compound	space group	case	functional	remark	result	experiment
YAu5	F-43m	-	optPBE-vdW	-	electronic density of states near the Fermi level (within about 0.2 eV) 0.568 states/eV per atom	-
FeGa	Cmcm	-	DFT-PBEsol	not the ground state	electronic density of states near the Fermi level (within about 0.2 eV) 0.941 states/eV per atom; ⟨v_F⟩ 2.588 10⁵ m/s; near-E_F spin polarization -55.65 %; maximum atom-resolved spin moment 1.926 Bohr magnetons	-
LaFe2C2	I4/mmm	+1.5% biaxial strain in the (001) plane	hybrid DFT (HSE06)	-	electronic density of states near the Fermi level (within about 0.2 eV) 0.310 states/eV per atom; total energy per atom referenced to zero strain 7.020 meV per atom; mean in-plane normal stress in the tension-positive convention 6.268 GPa	-
La2GaAl	R3m	-	r2SCAN-L	-	electronic density of states near the Fermi level (within about 0.2 eV) 0.675 states/eV per atom; ⟨v_F⟩ 3.437 10⁵ m/s	-
TiAuZn	P-3m1	on the lattice of TiRhZn	DFT (r2SCAN)	-	electronic density of states near the Fermi level (within about 0.2 eV) 0.500 states/eV per atom; direction-averaged Drude plasma frequency 4.282 eV; bare in-plane plasma frequency ω_p,ab 3.226 eV; Drude plasma energy ħω_p along the c axis 5.848 eV; direction-averaged ρλ 13.29 10⁻¹⁶ Ω m²; (ρλ)_ab 21.54 10⁻¹⁶ Ω m²	-
Li	Im-3m	-	WC	-	electronic density of states near the Fermi level (within about 0.2 eV) 0.483 states/eV per atom; ⟨v_F⟩ 8.440 10⁵ m/s; direction-averaged Drude plasma frequency 6.654 eV; direction-averaged ρλ 9.645 10⁻¹⁶ Ω m²	plasma energy 6.4 eV (by fitting optical data)
HgCu4	I4/m	+1% uniaxial strain along [110]	r2SCAN+SOC	-	electronic density of states near the Fermi level (within about 0.2 eV) 0.275 states/eV per atom	-
V4Mo	R-3m	at 4 GPa	DFT (LDA)	-	electronic density of states near the Fermi level (within about 0.2 eV) 1.366 states/eV per atom	-
Cu4ZnAl	C2/m	-1.5% biaxial strain in the (100) plane	DFT-PBEsol	-	electronic density of states near the Fermi level (within about 0.2 eV) 0.270 states/eV per atom; total energy per atom referenced to zero strain 3.777 meV per atom; mean in-plane normal stress in the tension-positive convention -2.994 GPa	-
Ti3MnFe2	P4/mmm	at 2 GPa	DFT-PBEsol	-	electronic density of states near the Fermi level (within about 0.2 eV) 0.600 states/eV per atom; near-E_F spin polarization -28.00 %; maximum atom-resolved spin moment 0.404 Bohr magnetons	-
Cr2InB2	Cmmm	+4.5% uniaxial strain along [010], other dimensions held	AM05	-	electronic density of states near the Fermi level (within about 0.2 eV) 0.743 states/eV per atom	-
HfZrRu2P2	P-4m2	-	DFT (r2SCAN)	-	electronic density of states near the Fermi level (within about 0.2 eV) 1.091 states/eV per atom	-
Cu2HfAs2	P-3m1	-	DFT-PBEsol	-	electronic density of states near the Fermi level (within about 0.2 eV) 0.150 states/eV per atom; isotropic shear modulus μ (Hill approximation) 43.63 GPa; Young's modulus E in the Hill approximation 117.5 GPa; stiffness matrix element C11 206.6 GPa; stiffness matrix element C12 88.54 GPa; stiffness matrix element C13 92.07 GPa	-
CaPd2	Imma	-	DFT (r2SCAN)	-	electronic density of states near the Fermi level (within about 0.2 eV) 0.495 states/eV per atom	-
TaNbAsN	Pmm2	-	vdW-DF3-opt1	-	electronic density of states near the Fermi level (within about 0.2 eV) 0.166 states/eV per atom	-
MnP-type nickel monosilicide	Pnma	+2% uniaxial strain along [100], other dimensions held	DFT-PBEsol	-	electronic density of states near the Fermi level (within about 0.2 eV) 0.248 states/eV per atom; total energy per atom referenced to zero strain 4.400 meV per atom; uniaxial stress (tension positive) 5.963 GPa	-